Computed values

DFT-r2SCAN gives ZrGeTe (I4/mmm) an atomic volume of 21.9 Å³/atom. In the lab, ZrGeTe (P4/nmm) shows a volume of 21.42 Å³/atom (diffraction).